Li7InO4 [C2/m] / SevenNet-0 (machine-learned potential) / G_Hill 9.65 GPa / modulus of elasticity (Hill average) 26.83 GPa / isotropic Poisson ratio (VRH) 0.390 / polycrystalline longitudinal sound velocity 4.686 km s⁻¹ / speed of sound (shear waves, polycrystal) 1.993 km s⁻¹ / ΘD (elastic) 285.6 K
Zn2ScAl3O8 [R-3m] / MACE-MPA-0 (machine-learned potential) / G_Hill 86.16 GPa / modulus of elasticity (Hill average) 222.9 GPa / second-order elastic constant C11 300.6 GPa / second-order elastic constant C12 114.3 GPa / second-order elastic constant C13 105.9 GPa / second-order elastic constant C33 370.0 GPa
GaLiTe2 [R3m] / MACE-MPA-0 (machine-learned potential) / G_Hill 10.24 GPa / modulus of elasticity (Hill average) 27.25 GPa / second-order elastic constant C11 41.81 GPa / second-order elastic constant C12 22.39 GPa / second-order elastic constant C13 15.61 GPa / second-order elastic constant C33 49.33 GPa
Sc3AlN4 [Pm-3m] / LDA / G_Hill 177.1 GPa / modulus of elasticity (Hill average) 422.3 GPa / second-order elastic constant C11 441.3 GPa / second-order elastic constant C12 122.4 GPa / second-order elastic constant C44 190.0 GPa
GeV4C4Sn [Imm2] / MACE-MPA-0 (machine-learned potential) / G_Hill 20.59 GPa / modulus of elasticity (Hill average) 58.60 GPa
Pd3ZrSi3Ge [Pm] / PET-MAD-S 1.6 (machine-learned potential) / G_Hill 39.05 GPa / modulus of elasticity (Hill average) 106.1 GPa / isotropic Poisson ratio (VRH) 0.359 / polycrystalline longitudinal sound velocity 4.880 km s⁻¹ / speed of sound (shear waves, polycrystal) 2.290 km s⁻¹ / ΘD (elastic) 305.7 K
Co8NbW2Ti [P3m1] / SevenNet-l3i5 (machine-learned potential) / G_Hill 76.24 GPa / modulus of elasticity (Hill average) 206.6 GPa / second-order elastic constant C11 368.7 GPa / second-order elastic constant C12 178.9 GPa / second-order elastic constant C13 171.3 GPa / second-order elastic constant C33 359.6 GPa
AlGaB2N4 [P-42m] / MACE-MPA-0 (machine-learned potential) / G_Hill 137.2 GPa / modulus of elasticity (Hill average) 343.3 GPa / second-order elastic constant C11 324.9 GPa / second-order elastic constant C12 180.2 GPa / second-order elastic constant C13 168.5 GPa / second-order elastic constant C33 385.2 GPa
cubic perovskite PbCsF3 / PBEsol / G_Hill 17.47 GPa / modulus of elasticity (Hill average) 46.38 GPa / second-order elastic constant C11 93.90 GPa / second-order elastic constant C12 20.15 GPa / second-order elastic constant C44 10.04 GPa
HgCd2SeTe2 [I-4m2] / r2SCAN / G_Hill 14.40 GPa / modulus of elasticity (Hill average) 38.93 GPa / second-order elastic constant C11 68.39 GPa / second-order elastic constant C12 26.25 GPa / second-order elastic constant C13 38.03 GPa
stishovite (SiO2) [P42/mnm] / rigid-ion Morse (force field) / G_Hill 144.5 GPa / modulus of elasticity (Hill average) 373.0 GPa / second-order elastic constant C11 458.1 GPa / second-order elastic constant C12 127.2 GPa / second-order elastic constant C13 247.7 GPa / second-order elastic constant C33 601.7 GPa; vs measured: shear modulus 220 GPa (stishovite (rutile structure), 298 K, isotropic average), Young's modulus 536.2 GPa (single crystal, Hill average of measured single-crystal constants), C11 453 GPa (stishovite (rutile structure), 298 K), C12 211 GPa (stishovite (rutile structure), 298 K), C13 203 GPa (stishovite (rutile structure), 298 K), C33 776 GPa (stishovite (rutile structure), 298 K)
NiAs2O6 [P-31m] / SevenNet-0 (machine-learned potential) / G_Hill 65.25 GPa / modulus of elasticity (Hill average) 169.1 GPa / second-order elastic constant C11 316.0 GPa / second-order elastic constant C12 139.1 GPa / second-order elastic constant C13 63.79 GPa / second-order elastic constant C33 169.5 GPa
In3PSb2 [I-4m2] / PBE (remark: doubtful) / G_Hill 21.59 GPa / modulus of elasticity (Hill average) 55.41 GPa / second-order elastic constant C11 75.57 GPa / second-order elastic constant C12 20.09 GPa / second-order elastic constant C13 32.44 GPa / second-order elastic constant C33 62.61 GPa
NiPdCoFe3 [P4mm] / EAM (force field) (remark: doubtful: it relaxed to a cell whose proportions differ from the given one's by over 8%) / G_Hill 54.42 GPa / modulus of elasticity (Hill average) 147.0 GPa / second-order elastic constant C11 195.0 GPa / second-order elastic constant C12 153.9 GPa / second-order elastic constant C13 150.9 GPa / second-order elastic constant C33 176.8 GPa
Ba4Se3O [Pm-3m] / PBEsol / G_Hill 25.29 GPa / modulus of elasticity (Hill average) 63.49 GPa / second-order elastic constant C11 98.86 GPa / second-order elastic constant C12 15.36 GPa / second-order elastic constant C44 17.87 GPa
In3GaP4 [P-43m], on the lattice of In3GaAs4 / r²SCAN+rVV10 / G_Hill 36.19 GPa / modulus of elasticity (Hill average) 85.89 GPa / second-order elastic constant C11 81.24 GPa / second-order elastic constant C12 27.93 GPa / second-order elastic constant C44 44.41 GPa